At the HSE12s level, MoAlB₄ (#191) shows a theoretical band gap of 0.00 eV.
According to HISS, Ta₂Se (#129) ((001) biaxial strain, ε = +2%) has a theoretical band gap of 0.00 eV. As measured, unstrained Ta2Se (P4/nmm) has a band gap of 0 eV (a metal, no gap).